Calculated properties

formula & symmetry & system & expt. & theory & remark & result \\
\hline
Hf2 O8 Si1 Sn1 & Cmm2 & - & - & WC & - & calculated band gap 2.76 eV \\
ε-FeSi & P2_13 & (001) plane strained biaxially by +3%, remaining dimensions unchanged & unstrained FeSi (cubic, P213): band gap = 0.06 eV (single crystal, electrical resistivity) & TASK & - & calculated band gap 0.25 eV \\
C1 F2 In2 & P-3m1 & - & - & r²SCAN & - & formation energy per atom -1.00 eV/atom \\
Zn4AsPN6 & Cm & - & - & DD-RSH-CAM & - & calculated band gap 4.19 eV \\
CB4Cl6O & R3m & - & - & rVV10 & - & formation energy per atom -0.82 eV/atom \\
SrCaLi intermetallic & P4/nmm & - & - & HSE06 & - & formation energy per atom 0.04 eV/atom \\
W2V3C5 & P-6m2 & - & - & OFR2 & - & density of states within about 0.2 eV of the Fermi energy 0.715 states/eV per atom \\
C1 Hf1 Mo2 N2 & I4mm & - & - & PBEsol & without LO-TO splitting & highest phonon wavenumber at q = 0 (without LO–TO splitting) 725 1/cm \\